Calculated properties

hybrid DFT (HSE06) gives Sc2GaAlO6 (P-6m2) (-3.6% biaxial strain in the (0001) plane) a computed band-gap energy of 5.22 eV.
PET-OMat-S (machine-learned potential) gives tetragonal KMgSb (P4/nmm) a C44 of 11.03 GPa, a ν_H of 0.237, a longitudinal wave velocity of the polycrystalline aggregate of 3.592 km/s, a transverse elastic wave velocity in the polycrystal of 2.109 km/s and a Debye temperature from elastic constants of 217.8 K.
DFT (PBEsol) predicts that monoclinic Sb₄N₃F₃ (C2/m) has a length of lattice vector a of 12.66 Å, a lattice parameter b of 3.494 Å, a c-axis lattice parameter of 9.352 Å, a ρ of 6.346 g cm⁻³, a nearest-neighbor distance averaged over all atoms of 2.186 Å and a β (conventional cell) of 132.1 degrees.
MACE-MPA-0 (machine-learned potential) gives LaLuAl2O6 (P4/mmm) a mean atomic volume of 10.5 Å^3/atom.
DFT (PBE) gives YCd4PO4 (P4/mmm) (+0.8% biaxial strain in the (001) plane) an ε_⊥ (normal to the (001) plane) of -0.539 %.
DFT (r2SCAN) gives B20 CoGe (8 GPa) a length of lattice vector a of 4.518 Å, a ρ of 9.478 g cm⁻³, a nearest-neighbor distance averaged over all atoms of 2.344 Å, a shortest Co–neighbor distance in the first coordination shell of 2.344 Å, a maximum distance from Co to its first-shell neighbors of 2.773 Å and a volume change of -3.945 %. In the lab, CoGe (FeSi type (B20), P213) at ambient pressure shows a = 4.637 Å. In the lab, CoGe (Ni3Sn4 type, C2/m) at ambient pressure shows a density of 8.24 g/cm³ (pycnometric).
PET-MAD-S 1.6 (machine-learned potential) predicts that orthorhombic LiPt₄Au₂Cd (Pmmm) (remark: without LO-TO splitting) has a maximum zone-center phonon frequency (no LO-TO splitting) of 395 1/cm.
DFT (PBEsol) gives rhombohedral Pb₂ZrTiO₆ (R3m) a formation enthalpy of -2.47 eV per atom.
rev-vdW-DF2 predicts that beta-H₂NiO₂ (-0.75% (0001) biaxial strain) has a magnetic moment of 0.40 μB/atom.
MACE-MPA-0 (machine-learned potential) predicts that Ga2AlP3 (Cmc21) (Cmc21 order with 33% unlike pairs) has a mean atomic volume of 20.9 Å^3/atom.
PET-OMat-S (machine-learned potential) gives β-Sn₃N₄ a C44 of 21.14 GPa.
DFT (PBE) predicts that tetragonal Cd₂Al (I4/mmm) (remark: doubtful) has a DOS within ~0.2 eV of E_F of 0.359 states/eV per atom.
DFT (r2SCAN) predicts that tetragonal CoIrCuAl (I4̄m2) has a DOS within ~0.2 eV of E_F of 0.598 states/eV per atom, a mean carrier speed at the Fermi energy of 4.262 10⁵ m/s, a spin polarization around the Fermi energy of -38.05 % and a maximum local spin moment of 1.846 μ_B.
HSE06@PBE gives monoclinic Sn₂Ge₂SeTe₃ (Pm) (uniaxially strained by -1.5% along [100]) a computed lowest direct band-gap energy E_dir of 0.688 eV.
DFT (r2SCAN) predicts that rock-salt ScN (Fm-3m) (remark: without LO-TO splitting) has a maximum zone-center phonon frequency (no LO-TO splitting) of 306 1/cm. Experimentally, ScN (Fm-3m) has a highest zone-centre phonon of 340.7 cm⁻¹ (film, spectroscopic ellipsometry).
optB88-vdW gives hexagonal MgB (P6₃/mmc) a computed band-gap energy of 0.00 eV.
DFT (PBE) predicts that cubic Sr₂MnCoO₆ (Fm3̄m) has a mean atomic volume of 11.4 Å^3/atom.
hybrid DFT (HSE06) predicts that Sr2TiSnO6 (Fm-3m) has a computed lowest direct band-gap energy E_dir of 4.813 eV.
PET-MAD-S 1.6 (machine-learned potential) gives trigonal Cr₃TaCN₃ (P3m1) (uniaxially strained by -0.8% along [0001]) (remark: without LO-TO splitting) a maximum zone-center phonon frequency (no LO-TO splitting) of 728 1/cm.
DFT (PBE) predicts that Sn3S2Se (C2/m) (C2/m order) has a formation enthalpy of -0.42 eV per atom.
DFT (r2SCAN) predicts that monoclinic SnSi₄Ge₅ (Cm) has a hole effective mass m_h* harmonically averaged over directions of 0.140 mₑ.
SevenNet-0 (machine-learned potential) predicts that tetragonal BaSnNb₂O₆ (P4/mmm) (-2% (001) biaxial strain) has a strain energy per atom of 12.00 meV/atom and a direction-averaged in-plane stress σ_ip (positive for tension) of -7.103 GPa.
DFT (PBEsol) gives trigonal Ga₅AlN₅P (P3m1) (sheared by +2.25% between the [11̄00] and [112̄0] axes) a DOS within ~0.4 eV of E_F of 0.051 states/eV per atom, a strain energy per atom of 1.803 meV/atom and a σ_shear of 2.076 GPa.
GFN1-xTB (tight binding) gives willemite-II Si₃N₄ (-1.5% (110) biaxial strain) a mean atomic volume of 10.2 Å^3/atom. As measured, unstrained Si3N4 (P63/m) has a volume of 10.39 Å³/atom (200 K, diffraction).